Formula; Symmetry; System; Method; Remark; Result; lab value
monoclinic Ga₃Al₂BN₆; Cm, No. 8; -; rSCAN; doubtful: it includes the strain energy of another functional's geometry; ΔEf -0.88 eV/atom; -
YNi2Si2; I4/mmm; at 8 GPa; MACE-MPA-0 (machine-learned potential); -; volume per atom 14.3 Å³ per atom; YNi2Si2 (I4/mmm) at ambient pressure: volume = 14.97 Å³/atom (diffraction)
tetragonal RuO₂; P4₂/mnm, No. 136; -; GGA-PBEsol; -; "a-axis lattice constant 4.466 Å; lattice parameter c 3.094 Å; theoretical density 7.160 g/cm^3; avg. NN distance rNN 1.934 Å; d_min(Ru–any atom) 1.934 Å"; a = 4.51, c = 3.11 Å (tetragonal), density = 7.05 g/cm³
trigonal AgIn; P3m1, No. 156; uniaxially strained by +1.6% along [0001], zero transverse strain; revPBE; doubtful; DOS near EF (about ±0.2 eV) 0.333 states/eV per atom; -
rhombohedral Mn₂CoNiSb₂; R3m, No. 160; -; PW91; -; net spin moment 1.17 Bohr magnetons per atom; -
3R-MoTe₂; -; -; HSE06; -; computed bandgap 1.13 eV; MoTe2 (P63/mmc): band gap = 1.0 eV (single crystal, resistivity versus temperature)
CdTiH3F3; Pmmm; -; revPBE; -; "DOS near EF (about ±0.2 eV) 0.120 states/eV per atom; spin polarization near the Fermi level 72.16 %; largest atomic spin magnetic moment 0.377 μB"; -
RhCu3; Cmme; at 2 GPa; BLYP; -; volume per atom 13.3 Å³ per atom; -
rock-salt ScN; Fm-3m; -; GGA-PBE; -; "theoretical density 4.262 g/cm^3; avg. NN distance rNN 2.256 Å; a-axis lattice constant 4.513 Å; average Sc-site bond length (6 nearest neighbors) 2.256 Å"; density = 4.21 g/cm³ (B1), a = 4.502 Å (rocksalt)
rhombohedral V₃MoO₆; R3, No. 146; lattice parameters set to Nb₃MoO₆ values; SCAN; doubtful; computed bandgap 0.00 eV; -
galena (PbS); -; ε_biax = +1.5% in the (001) plane; optB86b-vdW; without LO-TO splitting; maximum zone-center phonon frequency (no LO-TO splitting) 74 cm-1; unstrained PbS (Fm-3m): highest zone-centre phonon = 65.04 cm⁻¹ (300 K, zone-centre TO phonon)
tetragonal Tl₂SnPbI₆; P4/m, No. 83; lattice parameters set to Cs₂SnPbI₆ values; HSEsol; -; computed bandgap 1.77 eV; -
MgTi₂O₄ spinel; Fd-3m, No. 227; ε_biax = -1.6% in the (001) plane; GGA-PBE; -; "DOS near EF (about ±0.4 eV) 0.572 states/eV per atom; E_strained − E_unstrained 3.301 meV/atom; mean in-plane normal stress in the tension-positive convention -3.248 GPa"; -
monoclinic SnGe₂Si₃N₈; Pm, No. 6; -2% strain applied along the [001] axis; GGA-PBE; -; static dielectric constant ε0 10.3; -
CoCu2In; P4mm; -; PET-OMat-S (machine-learned potential); -; "Hill shear modulus 29.13 GPa; E_Hill 80.90 GPa; elastic tensor component C11 128.1 GPa; elastic tensor component C12 122.2 GPa; elastic tensor component C13 112.4 GPa; elastic tensor component C33 142.3 GPa"; -
GaSb; I-4m2; -; LAK; -; "DOS near EF (about ±0.2 eV) 0.345 states/eV per atom; Fermi-surface average of vF 13.08 10⁵ m/s"; -